Simulation summary

[r²SCAN] orthorhombic Ta-Pt compound TaPt2 (210) (Pnma): workfunction = 5.08 eV
[band alignment (HSE06, as a correction to r²SCAN+rVV10)] trigonal NaLu2AgO4 (sodium lutetium silver oxide) (P-3m1), (0001) surface, against: InP (remark: about 2.9 eV less on a face of like energy): ΔE_c relative to InP (HSE06, most stable surface) = 5.52 eV
[DD-r²SCANH with spin-orbit coupling] orthorhombic LaScO3 (Pnma): calculated energy band gap = 6.67 eV [measured: band gap = 6.0 eV (onset of optical conductivity)]
[r²SCAN+rVV10] Li3NbS4 (I-43m), (100) surface: ionisation energy = 6.10 eV
[r²SCAN] orthorhombic Zr-Re-Zn compound Zr6ReZn5 (100) (Cmmm): workfunction = 4.11 eV
[HSE06] tetragonal Ba4ScZr2TaO12 (I4/mmm): calculated energy band gap = 4.59 eV
[r²SCAN] monoclinic Fe-Pd compound Fe2Pd5 (51-1) (C2/c): surface energy γ = 1.66 J/m^2
[r²SCAN] cubic Ni6Zn3Al2Ge3 (nickel zinc aluminum germanide) (Ia-3): formation enthalpy = -0.34 eV per atom
[DD-r²SCANH] orthorhombic B3ON2F (P212121): difference between the lowest direct and fundamental band gaps (E_dir − E_g) in DD-r2SCANH = 0.08 eV
[r²SCAN+rVV10] monoclinic LiZn3In5Te2Se9 (C2), neutral vacant tellurium site: change in total cell magnetization due to one vacancy = 0.00 μB
[the study of a defect (r²SCAN, against HSE06's band edges)] orthorhombic ordered In0.25Al0.75Sb (Pmc21), hydrogen interstitial defect: defect formation energy (DFE) with E_F at the center of the band gap, under defect-favoring growth conditions = 1.57 eV
[r²SCAN+rVV10] cubic CaSe2 (calcium selenide) (Pa-3): crystal density = 3.93 g/cm³, cohesive energy = 4.00 eV per atom